LaZn5 [P6/mmm] by r2SCAN meta-GGA => density of states within about 0.2 eV of the Fermi energy 0.355 states/eV per atom
bct Sn [I4/mmm] by LDA+SOC => density of states within about 0.2 eV of the Fermi energy 0.532 states/eV per atom, avg. Fermi velocity v_F 14.89 10⁵ m/s
B2 CuZn, (111)-plane biaxial strain: -2% by r2SCAN meta-GGA => density of states within about 0.2 eV of the Fermi energy 0.229 states/eV per atom, avg. Fermi velocity v_F 13.57 10⁵ m/s, intraband plasma frequency ω_p (isotropic average) 9.994 eV, bare in-plane plasma frequency ω_p,ab 10.02 eV, intraband plasma frequency ω_p (E ∥ c) 9.951 eV, direction-averaged ρλ 7.001 10⁻¹⁶ Ω m²
rock-salt ScN [Fm-3m] by DFT (PBEsol) => density of states within about 0.2 eV of the Fermi energy 0.031 states/eV per atom, G_H 166.3 GPa, E_VRH 396.4 GPa, single-crystal elastic constant C11 429.3 GPa, single-crystal elastic constant C12 106.4 GPa, single-crystal elastic constant C44 169.7 GPa
hexagonal close-packed titanium, at 3 GPa by AM05 => density of states within about 0.2 eV of the Fermi energy 1.033 states/eV per atom
InBNAs [R3m] by DFT-LDA (remark: doubtful) => density of states within about 0.2 eV of the Fermi energy 0.192 states/eV per atom
copper, at 1.5 GPa by DFT (PBE) => density of states within about 0.2 eV of the Fermi energy 0.304 states/eV per atom, avg. Fermi velocity v_F 10.89 10⁵ m/s
TiVC2 [P4/mmm] by DFT (PBE) => density of states within about 0.2 eV of the Fermi energy 0.415 states/eV per atom, avg. Fermi velocity v_F 4.423 10⁵ m/s
tungsten mononitride [P6_3/mmc] by DFT (PBE) => density of states within about 0.2 eV of the Fermi energy 0.681 states/eV per atom, avg. Fermi velocity v_F 4.245 10⁵ m/s
C3Nb2Zr [P-3m1] by optB88-vdW => density of states within about 0.2 eV of the Fermi energy 0.315 states/eV per atom
tungsten, (001)-plane biaxial strain: -1% by DFT (PBE) => density of states within about 0.2 eV of the Fermi energy 0.450 states/eV per atom, avg. Fermi velocity v_F 8.137 10⁵ m/s, energy relative to the unstrained structure 6.053 meV/atom, half-trace of the in-plane stress tensor (compression negative) -5.683 GPa, intraband plasma frequency ω_p (isotropic average) 7.837 eV, bare in-plane plasma frequency ω_p,ab 7.879 eV; vs lab value: unstrained W (Im-3m): plasma energy 6.41 eV (Drude fit by eye to infrared optical constants), plasma energy 6.4 eV
AlB2-type ZrB2 [P6/mmm], -2.4% biaxial strain in the (11-20) plane by r2SCAN meta-GGA => density of states within about 0.2 eV of the Fermi energy 0.096 states/eV per atom, intraband plasma frequency ω_p (isotropic average) 4.621 eV, direction-averaged ρλ 22.61 10⁻¹⁶ Ω m², energy relative to the unstrained structure 23.55 meV/atom, half-trace of the in-plane stress tensor (compression negative) -16.08 GPa
BNi2Ti [Fm-3m] by DFT-LDA => density of states within about 0.2 eV of the Fermi energy 0.707 states/eV per atom, avg. Fermi velocity v_F 2.574 10⁵ m/s
B2 CdSc [Pm-3m] by DFT (PBEsol) => density of states within about 0.2 eV of the Fermi energy 1.055 states/eV per atom, avg. Fermi velocity v_F 3.302 10⁵ m/s, G_H 36.51 GPa, E_VRH 94.43 GPa, single-crystal elastic constant C11 97.11 GPa, single-crystal elastic constant C12 65.73 GPa
GePdPt [I-4m2] by r2SCAN meta-GGA => density of states within about 0.2 eV of the Fermi energy 0.272 states/eV per atom, avg. Fermi velocity v_F 10.01 10⁵ m/s, G_H 43.42 GPa, E_VRH 120.3 GPa, single-crystal elastic constant C11 219.7 GPa, single-crystal elastic constant C12 169.3 GPa
beta-cobalt aluminide by AM05 => density of states within about 0.2 eV of the Fermi energy 0.418 states/eV per atom, avg. Fermi velocity v_F 3.285 10⁵ m/s, intraband plasma frequency ω_p (isotropic average) 4.061 eV, direction-averaged ρλ 16.80 10⁻¹⁶ Ω m²
nickeline (NiAs) [P63/mmc], +1.5% uniaxial strain along [0001] by DFT (PBEsol) => density of states within about 0.2 eV of the Fermi energy 0.532 states/eV per atom, avg. Fermi velocity v_F 5.965 10⁵ m/s, intraband plasma frequency ω_p (isotropic average) 6.590 eV, bare in-plane plasma frequency ω_p,ab 6.545 eV, intraband plasma frequency ω_p (E ∥ c) 6.678 eV, direction-averaged ρλ 8.182 10⁻¹⁶ Ω m²
CGe2Si [P-4m2], -1% [001] uniaxial strain by PBE+D3 => density of states within about 0.2 eV of the Fermi energy 0.044 states/eV per atom, energy relative to the unstrained structure 0.853 meV/atom, tension-positive uniaxial stress -1.656 GPa
B2 AuLu by DFT (PBEsol) => density of states within about 0.2 eV of the Fermi energy 0.483 states/eV per atom, avg. Fermi velocity v_F 7.157 10⁵ m/s, G_H 40.34 GPa, E_VRH 107.7 GPa, single-crystal elastic constant C11 149.8 GPa, single-crystal elastic constant C12 88.01 GPa
WTiC [R3m] by DFT (PBE) => density of states within about 0.2 eV of the Fermi energy 0.707 states/eV per atom, avg. Fermi velocity v_F 2.579 10⁵ m/s
iridium, +3% (001) biaxial strain, out-of-plane dimension fixed by DFT (PBE) => density of states within about 0.2 eV of the Fermi energy 0.996 states/eV per atom, avg. Fermi velocity v_F 7.389 10⁵ m/s, intraband plasma frequency ω_p (isotropic average) 10.14 eV, bare in-plane plasma frequency ω_p,ab 10.21 eV, intraband plasma frequency ω_p (E ∥ c) 10.02 eV, direction-averaged ρλ 3.802 10⁻¹⁶ Ω m²; vs lab value: Ir (Fm-3m): product of resistivity and mean free path 3.8 10⁻¹⁶ Ω m² (film, 295 K, by Fuchs' model, Fuchs-Sondheimer fit of resistivity against thickness)
hexagonal magnesium diboride by r2SCAN meta-GGA => density of states within about 0.2 eV of the Fermi energy 0.218 states/eV per atom, avg. Fermi velocity v_F 8.697 10⁵ m/s, intraband plasma frequency ω_p (isotropic average) 7.079 eV, bare in-plane plasma frequency ω_p,ab 7.247 eV, intraband plasma frequency ω_p (E ∥ c) 6.730 eV, direction-averaged ρλ 9.319 10⁻¹⁶ Ω m²; vs lab value: plasma energy 6.3 eV (roughly, along c, from the spectral weight below 1.7 eV, at room temperature, by ellipsometry and reflectivity, on a single crystal), plasma energy 6.3 eV (in the basal plane, 295 K, ellipsometry and reflectivity)
PdTe2 [P-3m1], -1.5% uniaxial strain along [11-20] by DFT (PBE) => density of states within about 0.2 eV of the Fermi energy 0.494 states/eV per atom, avg. Fermi velocity v_F 6.382 10⁵ m/s, energy relative to the unstrained structure 1.241 meV/atom, tension-positive uniaxial stress -1.069 GPa
C2HfTa [P-3m1], at the lattice parameters of TaNbC2 by r2SCAN meta-GGA => density of states within about 0.2 eV of the Fermi energy 0.255 states/eV per atom, avg. Fermi velocity v_F 6.630 10⁵ m/s